TiW4 (C2/m) / PBE / N(E) within ~0.2 eV of E_F: 0.636 states/eV per atom
yttrium palladium borocarbide (I4/mmm), lattice parameters set to YNi2B2C values / PW91 / N(E) within ~0.2 eV of E_F: 0.367 states/eV per atom
BaFe2PbO6 (P4/mmm) / AM05 / N(E) within ~0.2 eV of E_F: 0.232 states/eV per atom / spin polarization near E_F: -10.57 % / largest on-site spin moment: 2.973 μB
quaternary Heusler MnFeCoSi, lattice parameters set to RuFeCoSi values / LDA / N(E) within ~0.2 eV of E_F: 0.988 states/eV per atom / average band velocity magnitude at E_F: 1.518 10⁵ m/s / spin polarization near E_F: 45.31 % / largest on-site spin moment: 2.401 μB [expt.: unstrained MnFeCoSi (F-43m): ordered moment 2.22 μB (polycrystal, for Mn, 295 K, XMCD sum rules)]